r²SCAN run on gray antimony (Sb), ε_biax = +2% in the (0001) plane, all other strains zero (remark: doubtful: the k-mesh, or the interpolation on it, may be too coarse) finished: mean density of states in a window of roughly ±0.2 eV centred on E_F = 0.054 states/eV per atom
RPBE run on C2 Si1 W1 (space group P3m1) finished: mean density of states in a window of roughly ±0.2 eV centred on E_F = 0.263 states/eV per atom, mean Fermi speed = 4.660 10⁵ m/s
GGA-PBE run on N1 V1 W1 (space group R3m) finished: mean density of states in a window of roughly ±0.2 eV centred on E_F = 0.648 states/eV per atom, mean Fermi speed = 3.217 10⁵ m/s
LDA run on NbWSi4 (space group Cmmm) finished: mean density of states in a window of roughly ±0.2 eV centred on E_F = 0.258 states/eV per atom
GGA-PBEsol run on MoTi2N3 (space group I4/mmm) finished: mean density of states in a window of roughly ±0.2 eV centred on E_F = 0.499 states/eV per atom, G_VRH = 148.0 GPa, aggregate Young's modulus Y (VRH) = 385.0 GPa, C11 = 520.8 GPa, C12 = 306.8 GPa, C13 = 141.1 GPa
GGA-PBE run on BP (space group P63/mmc) finished: mean density of states in a window of roughly ±0.2 eV centred on E_F = 0.268 states/eV per atom, mean Fermi speed = 10.50 10⁵ m/s
WC run on O2 Ru1 (space group P4₂/mnm) finished: mean density of states in a window of roughly ±0.2 eV centred on E_F = 0.557 states/eV per atom
GGA-PBE run on Os (space group P6₃/mmc), 4.5 GPa finished: mean density of states in a window of roughly ±0.2 eV centred on E_F = 0.592 states/eV per atom, mean Fermi speed = 7.785 10⁵ m/s, Drude ħω_p (rms average over x, y and z) = 8.446 eV, Drude ħω_p (ab-plane component) = 7.962 eV, unscreened plasma frequency along c = 9.338 eV, direction-averaged resistivity scaling figure of merit (ρ_0λ) = 5.546 10⁻¹⁶ Ω m²
r²SCAN run on Nb (space group Im3̄m) finished: mean density of states in a window of roughly ±0.2 eV centred on E_F = 1.447 states/eV per atom, mean Fermi speed = 5.857 10⁵ m/s, Drude ħω_p (rms average over x, y and z) = 9.284 eV, direction-averaged resistivity scaling figure of merit (ρ_0λ) = 3.945 10⁻¹⁶ Ω m² [experimental value: plasma energy = 7.91 eV (from infrared Drude fit, optical), product of resistivity and mean free path = 3.7 10⁻¹⁶ Ω m² (the empirical constant of Goodman and Kuhn)]
GGA-PBE run on Al1 Mo1 Ni1 W1 (space group F4̄3m), using the TiWMoAl cell parameters finished: mean density of states in a window of roughly ±0.2 eV centred on E_F = 0.872 states/eV per atom, mean Fermi speed = 2.952 10⁵ m/s, maximum local spin moment = 0.000 μB
r²SCAN run on RhPtTi2 (space group P4/mmm) finished: mean density of states in a window of roughly ±0.2 eV centred on E_F = 1.118 states/eV per atom, mean Fermi speed = 3.540 10⁵ m/s
optB88-vdW run on Ag1 Al1 (space group P6̄m2) finished: mean density of states in a window of roughly ±0.2 eV centred on E_F = 0.274 states/eV per atom, mean Fermi speed = 10.07 10⁵ m/s
GGA-PBE run on B2 BePd finished: mean density of states in a window of roughly ±0.2 eV centred on E_F = 0.403 states/eV per atom, mean Fermi speed = 6.016 10⁵ m/s
PBE+D3 run on RbO2 (space group I4/mmm), on the lattice of BaO2 finished: mean density of states in a window of roughly ±0.2 eV centred on E_F = 1.918 states/eV per atom, mean Fermi speed = 1.033 10⁵ m/s, C11 = 69.19 GPa, C12 = 75.55 GPa, C13 = 9.36 GPa, C33 = 74.25 GPa
GGA-PBE run on fluorite-type LaH₂, (001) biaxial strain, ε = +1% finished: mean density of states in a window of roughly ±0.2 eV centred on E_F = 0.330 states/eV per atom, mean Fermi speed = 4.935 10⁵ m/s, E_strain = 0.765 meV per atom, mean in-plane normal stress in the tension-positive convention = 0.888 GPa
revPBE run on NaCl-type ScS finished: mean density of states in a window of roughly ±0.2 eV centred on E_F = 0.503 states/eV per atom, mean Fermi speed = 7.577 10⁵ m/s
GGA-PBEsol run on Cu3Au-type VIr₃ finished: mean density of states in a window of roughly ±0.2 eV centred on E_F = 0.553 states/eV per atom, mean Fermi speed = 4.764 10⁵ m/s, G_VRH = 239.8 GPa, aggregate Young's modulus Y (VRH) = 587.0 GPa, C11 = 597.0 GPa, C12 = 233.6 GPa
LDA+SOC run on hexagonal close-packed Re, (101̄0) biaxial strain, ε = +1.5% finished: mean density of states in a window of roughly ±0.2 eV centred on E_F = 0.743 states/eV per atom
PBEsol+SOC run on C1 P1 Zr2 (space group P3̄m1) finished: mean density of states in a window of roughly ±0.2 eV centred on E_F = 0.587 states/eV per atom, mean Fermi speed = 3.172 10⁵ m/s
GGA-PBEsol run on LaLiSi3 (space group I4mm), on the lattice of LaRhSi3 finished: mean density of states in a window of roughly ±0.2 eV centred on E_F = 0.399 states/eV per atom, Drude ħω_p (rms average over x, y and z) = 5.479 eV, Drude ħω_p (ab-plane component) = 6.461 eV, unscreened plasma frequency along c = 2.561 eV, direction-averaged resistivity scaling figure of merit (ρ_0λ) = 12.47 10⁻¹⁶ Ω m², in-plane ρ_0 × λ (⊥ c) = 9.168 10⁻¹⁶ Ω m²
GGA-PBEsol run on Al2 Ta1 Ti1 (space group I4/mmm) finished: mean density of states in a window of roughly ±0.2 eV centred on E_F = 0.618 states/eV per atom, mean Fermi speed = 4.401 10⁵ m/s, G_VRH = 73.48 GPa, aggregate Young's modulus Y (VRH) = 188.4 GPa, C11 = 188.5 GPa, C12 = 143.1 GPa
GGA-PBE run on LaVBN (space group P4/nmm) finished: mean density of states in a window of roughly ±0.2 eV centred on E_F = 0.703 states/eV per atom, spin polarisation of the electronic states near the Fermi level = -37.42 %, maximum local spin moment = 0.374 μB
GGA-PBE run on Li1 Se2 Ti1 (space group P3̄m1), using the LiTiS₂ cell parameters finished: mean density of states in a window of roughly ±0.2 eV centred on E_F = 0.433 states/eV per atom, mean Fermi speed = 4.506 10⁵ m/s
SCAN run on B2 ScAg (space group Pm-3m) finished: mean density of states in a window of roughly ±0.2 eV centred on E_F = 0.667 states/eV per atom, mean Fermi speed = 5.678 10⁵ m/s, C11 = 138.1 GPa, C12 = 79.96 GPa, C44 = 57.22 GPa
GGA-PBE run on hcp Ca, unrelaxed symmetry: Cmcm finished: mean density of states in a window of roughly ±0.2 eV centred on E_F = 1.237 states/eV per atom, mean Fermi speed = 3.327 10⁵ m/s, Drude ħω_p (rms average over x, y and z) = 3.187 eV, Drude ħω_p (ab-plane component) = 2.851 eV, unscreened plasma frequency along c = 3.771 eV, direction-averaged resistivity scaling figure of merit (ρ_0λ) = 22.18 10⁻¹⁶ Ω m²
GGA-PBEsol run on Li1 Pb1 Pd2 (space group Fm3̄m) finished: mean density of states in a window of roughly ±0.2 eV centred on E_F = 0.424 states/eV per atom, mean Fermi speed = 7.929 10⁵ m/s, C11 = 104.8 GPa, C12 = 111.7 GPa, C44 = 44.55 GPa
GGA-PBE run on α-Ti, 12 GPa finished: mean density of states in a window of roughly ±0.2 eV centred on E_F = 0.966 states/eV per atom, Drude ħω_p (rms average over x, y and z) = 4.242 eV, Drude ħω_p (ab-plane component) = 4.179 eV, unscreened plasma frequency along c = 4.365 eV, direction-averaged resistivity scaling figure of merit (ρ_0λ) = 10.70 10⁻¹⁶ Ω m², in-plane ρ_0 × λ (⊥ c) = 11.87 10⁻¹⁶ Ω m² [experimental value: Ti (P63/mmc) at ambient pressure: plasma energy = 2.52 eV (Drude fit by eye to infrared optical constants)]
optB88-vdW run on Cu1 Ga2 Ir1 (space group P4/mmm), using the IrCuAl₂ cell parameters finished: mean density of states in a window of roughly ±0.2 eV centred on E_F = 0.339 states/eV per atom, mean Fermi speed = 5.251 10⁵ m/s
PW91 run on Ge1 Hf2 (space group I4/mcm), 6 GPa finished: mean density of states in a window of roughly ±0.2 eV centred on E_F = 0.381 states/eV per atom
GGA-PBEsol run on Al1 Cu1 (space group P2₁3) (remark: doubtful) finished: mean density of states in a window of roughly ±0.2 eV centred on E_F = 0.214 states/eV per atom
rev-vdW-DF2 run on Nb1 O1 (space group Pm3̄m), 6 GPa finished: mean density of states in a window of roughly ±0.2 eV centred on E_F = 0.368 states/eV per atom
LDA run on LaMg3 (space group Fm-3m) finished: mean density of states in a window of roughly ±0.2 eV centred on E_F = 0.552 states/eV per atom